Simulation summary

Compound, Symmetry, Case, Functional, Remark, Result, expt.
Rh deposited on Rh(100) at 750 K at a rate of 25 ML/s, -, -, PBE barriers and bonds in kinetic Monte Carlo, -, log10 of the islands per cm² 12.63; seed left bare at 1 ML 8.18 %, -
F–Si–O–Si–H dimer structure, -, -, "VASP (PBE, half hole)", -, O 1s shift -0.94 eV; Si 2p shift of the left atom 1.91 eV, -
PbPtRuTh2, #26, -, DFT (r2SCAN), -, density 13.45 g/cm³; energy above competing phases 21 meV/atom; cohesive energy 6.15 eV/atom; states at Fermi level 0.59 per eV per atom, -
Ba3YB3N6, R-3m, -, DFT (PBE), -, formation energy -0.96 eV/atom, -
Al2Ba3Si2, #71, (001)-oriented surface, r2SCAN+rVV10, -, surface energy 0.42 J/m2, -
K8OBr6, #225, site: K1, "r2SCAN+U ΔSCF estimate, scaled to measurement", -, estimated energy of Eu²⁺'s lowest 4f-5d absorption 2.53 eV, -
Zn2GeS4, #82, (112)-oriented surface, r2SCAN+rVV10, -, semilocal ionisation energy 7.04 eV; semilocal electron affinity 4.61 eV, -
ScCs3Br6, #15, -, r2SCAN+rVV10, -, volume 37.7 Å³/atom, -
YLaF6, #174, -, an estimate of Ce³⁺'s light (PBEsol ΔSCF and a learned potential's force constants), -, estimated Stokes shift of Ce³⁺ 0.31 eV; estimated width of each of Ce³⁺'s two emission bands at 300 K 223 meV, -
monoclinic CuF2, P21/c, -, DFT (r2SCAN), -, density 4.90 g/cm³; energy above competing phases -197 meV/atom; cohesive energy 3.72 eV/atom, "density = 4.85 g/cm³, cohesive energy = 3.55 eV per atom (heats of formation)"
orthorhombic GeS, Pnma, (100) surface, "DD-RSH-CAM, with the vacuum from r2SCAN+rVV10", -, ionisation energy by DD-RSH-CAM 5.08 eV; electron affinity by DD-RSH-CAM 3.43 eV, "GeS (Pnma): electron affinity = 4.11 eV (photoemission ionisation energy minus band gap); GeS (orthorhombic layered, Pnma): ionisation energy = 5.74 eV (XPS)"
α-KHF2, #140, -, hybrid DFT (HSE06), -, theoretical band gap 9.53 eV, -
rock-salt CaS, Fm-3m, -, DFT (r2SCAN), -, volume 23.1 Å³/atom, volume = 23.03 Å³/atom (diffraction)
Pt overlayer on Ru(0001) at a temperature of 90 °C, -, -, RPBE adsorption energies and vibrations in a desorption rate by detailed balance, -, desorption temperature 225 K, -
pirquitasite (SnZnAg2S4), #82, -, DFT (r2SCAN), -, density 4.77 g/cm³; energy above competing phases -12 meV/atom; cohesive energy 3.28 eV/atom, "density = 4.822 g/cm³ (pirquitasite, X-ray density, natural mineral)"
scheelite-type HfSiO4, I41/a, -, DFT (r2SCAN), -, theoretical band gap 5.43 eV, HfSiO4 (amorphous): band gap = 6.0 eV
PdAcN, #131, "(001)-oriented surface, different surface termination", DFT (r2SCAN), -, surface energy 1.56 J/m2, -
Nb2CSe2, R-3m, -, r2SCAN+rVV10, -, volume 17.5 Å³/atom, -
STF-framework SiO2 at a temperature of 308 K and a pressure of 2 bar, -, -, PBE-D3(BJ), -, energy above the quartz form 10.8 kJ/mol per T, -
Zr2KS2, #164, -, DFT (r2SCAN), the magnetic order is undecided, magnetic moment 0.08 μB/atom, -
BiScLi, #194, -, DFT (PBE), -, magnetic moment 0.00 μB/atom, -
Ge3S4F4, #81, start: r²SCAN, G0W0@r2SCAN, -, least direct gap by G0W0 from r2SCAN 4.97 eV; excess of the least direct gap over the band gap by G0W0 from r2SCAN 0.04 eV, -
Co2LaGeSi, #107, (001)-oriented surface, RPBE, -, adsorption energy of N by RPBE -1.12 eV, -
Ni2Al2Si, P-3m1, -, DFT (r2SCAN), -, theoretical band gap 0.00 eV, -
"GaAs with 5% GaP, doped with 10^16.9 cm⁻³ Zn, grown at 700 °C with anion share 0.2 and 10^−2 bar of hydrogen, annealed at 500 °C", -, -, HSE (33% exact exchange) defect energies in mass action, -, log10 of the holes per cm³ 16.88; supersaturation -0.906 eV, -
Cd2SrI6, #162, -, DD-RSH-CAM with spin-orbit coupling, -, theoretical band gap 4.25 eV, -
Rh3LaB2, #191, -, DFT (r2SCAN), -, volume 13.7 Å³/atom, volume = 13.63 Å³/atom (diffraction)
Ba3Mo4Ru2P6, I4/mmm, (001) surface, DFT (PBE), -, work function 1.29 eV, -
"crystal of CuScO2 with magnesium doping of 10^17.8 per cm³, thermally annealed at 450 °C following 450 °C growth at anion share 0.3 and copper share 1 under hydrogen at 10^0 bar", -, -, VASP (PBEsol with hybrid band edges), "hydrogen from H2 or its compound with the anion, whichever gives it the lower chemical potential", log10 of the holes per cm³ 17.16; log10 of the compensating charge per cm³ 16.28; supersaturation -0.224 eV, -
Li2Ca3Rh7, R-3m, -, DFT (r2SCAN), the magnetic order is undecided, largest atomic moment 0.27 μB; magnetisation 0.00 T; size of the spin polarisation at Fermi level 0.0 %; lead of parallel spins over the best other order -1 meV per magnetic atom, -
AlScSrBaPo5, #62, -, r2SCAN+rVV10, -, density 6.97 g/cm³; energy above competing phases 23 meV/atom; cohesive energy 3.90 eV/atom, -
RuSrS2, #166, -, DFT (r2SCAN), -, magnetic moment 0.00 μB/atom, -